First-principles data

MoVC2 [R3m] was studied in DFT-r2SCAN, where its resistivity from phonons at 300 K (in the basal plane) equals 27.39 μΩ cm, its resistivity from phonons at 300 K (along c) equals 18.00 μΩ cm, its electron-phonon coupling constant λ equals 0.496 and its electrons' mean free path at 300 K equals 4.819 nm.
Within DFT-r2SCAN, columbite-type tin dioxide (+2.4% biaxial strain in the (001) plane) is found to have a computed band gap of 1.8 eV. When SnO2 (Pbcn) is measured, the band gap is 3.74 eV (film, optical transmission).
AlY2Mg [Fm-3m] was studied in SG4, where its density of states within about 0.2 eV of the Fermi level equals 0.591 states/eV per atom and its mean Fermi velocity equals 3.429 10⁵ m/s.
Rb2AsI5 [I4mm] was studied in DFT-r2SCAN, where its volume equals 47 Å³/atom.
Within DFT (LDA), graphite (C) [P63/mmc] (+2.4% shear strain between [11-20] and [0001]) (remark: doubtful: the differences between the cells may be largely numerical noise or rounding; without LO-TO splitting) is found to have a highest zone-center phonon of 1616 cm-1. When unstrained C (graphite, P63/mmc) is measured, the highest zone-centre phonon is 1587 cm⁻¹ (single crystal, E1u mode, infrared-active).
Within AM05, spinel CdGa2O4 [Fd-3m] is found to have a lowest optical phonon at the zone centre (negative if imaginary) of 129.7 cm⁻¹.
AlAg2Pd2 [I4/mmm] (+3% shear strain between [100] and [001]) was studied in DFT-PBEsol, where its density of states within about 0.2 eV of the Fermi level equals 0.273 states/eV per atom, its energy relative to the unstrained cell equals 2.909 meV/atom and its shear stress equals 2.111 GPa.
Within DFT-r2SCAN, AlY4Mg3 [P4/mmm] is found to have a resistivity from phonons at 300 K (in the basal plane) of 58.73 μΩ cm, a resistivity from phonons at 300 K (along c) of 79.42 μΩ cm, an electron-phonon coupling constant λ of 0.406 and an electrons' mean free path at 300 K of 3.628 nm.
Within DFT-PBEsol, CdPbSrO2Br2 [Cm] is found to have a computed band gap of 2.7 eV.
Within DFT-r2SCAN, PtSi2 [Fm-3m] is found to have a volume of 16 Å³/atom.
Within DFT-HSE06, Mg2CdSSe2 [Imm2] is found to have a computed band gap of 3.0 eV.
SnPtYLi [F-43m] was studied in rMS-RPBEl, where its volume equals 19 Å³/atom.
Zn2HgCd3Te6 [P3m1] was studied in DFT-r2SCAN, where its volume equals 33 Å³/atom.
Within rev-vdW-DF2, bismuth indate [Pna2_1] (+1% biaxial strain in the (010) plane) is found to have a computed band gap of 3.0 eV.
AgCaSeBr [R-3m] (on the lattice of CaAgSeI) was studied in HSE06+D3, where its lowest optical phonon at the zone centre (negative if imaginary) equals 31.27 cm⁻¹.
zinc-blende CdS [F-43m] (-2% uniaxial strain along [110]) was studied in DFT-r2SCAN, where its density equals 4.740 g/cm³, its mean distance to the nearest neighbour equals 2.542 Å, its shortest distance from Cd to its first shell of neighbours equals 2.542 Å, its longest distance from Cd to its first shell of neighbours equals 2.544 Å and its mean transverse strain equals 0.721 %. In experiments on unstrained CdS (cubic, F-43m), the density is 4.82 g/cm³.
Within DFT-r2SCAN, ZrAgPO5 [C2/c] is found to have an electron effective mass of 0.55 m_e.
RhLaSiN [P4/nmm] was studied in DFT-PBEsol, where its lowest optical phonon at the zone centre (negative if imaginary) equals 100.2 cm⁻¹, its resistivity from phonons at 300 K (in the basal plane) equals 39.84 μΩ cm, its resistivity from phonons at 300 K (along c) equals 29.98 μΩ cm, its electron-phonon coupling constant λ equals 0.620 and its electrons' mean free path at 300 K equals 4.666 nm.
Within DFT-r2SCAN, BiRb2CsF6 [R3] (-0.5% biaxial strain in the (0001) plane) is found to have a computed band gap of 5.3 eV.
Within DFT-r2SCAN, NbTaLu2O8 [P2] is found to have an electron effective mass of 4.13 m_e.
chalcopyrite silver aluminum sulfide (-1% uniaxial strain along [001]) was studied in vdW-DF-C09, where its energy relative to the unstrained cell equals 0.164 meV/atom and its uniaxial stress, positive in tension equals -0.239 GPa.
Al4Se3S3 [P1] was studied in DFT-r2SCAN, where its computed band gap equals 2.8 eV.
Ca2SbBr [R-3m] was studied in DFT-PBEsol (remark: without LO-TO splitting), where its highest zone-center phonon equals 206 cm-1.
Within PET-OMAD-S (machine-learned potential), In2MgBa [Fm-3m] (remark: without LO-TO splitting) is found to have a highest zone-center phonon of 138 cm-1.
GaZn2AgS4 [I-42m] was studied in r²SCAN+D4, where its formation energy equals -0.9 eV/atom.
Within EAM (force field), FeTa5 [P4/mmm] (-1.2% biaxial strain in the (100) plane) is found to have an energy relative to the unstrained cell of 2.521 meV/atom and a mean in-plane stress, positive in tension of -2.002 GPa.
Within AM05, niobium arsenide [P4/nmm] is found to have a density of states within about 0.2 eV of the Fermi level of 0.426 states/eV per atom and a mean Fermi velocity of 3.770 10⁵ m/s.
Within optB88-vdW, Zn2Au2CaBa [P-3m1] is found to have a volume of 24 Å³/atom.
Within DFT-PBEsol, BaAgSi3 [I4mm] is found to have a density of states within about 0.2 eV of the Fermi level of 0.225 states/eV per atom, a shear modulus (Hill average) of 44.74 GPa, a Young's modulus (Hill average) of 112.6 GPa, an elastic constant C11 of 124.1 GPa, an elastic constant C12 of 62.30 GPa and an elastic constant C13 of 52.36 GPa.
PbCs2Cl2At2 [I4/mmm] (at 3 GPa) was studied in PET-MAD-S 1.6 (machine-learned potential), where its volume equals 39 Å³/atom.
Within r²SCAN0, Ag2B2SeTe3 [C2] (+3% biaxial strain in the (001) plane, other dimensions held) is found to have a computed band gap of 2.7 eV.
HfGe [Pnma] was studied in DFT-r2SCAN, where its volume equals 18 Å³/atom.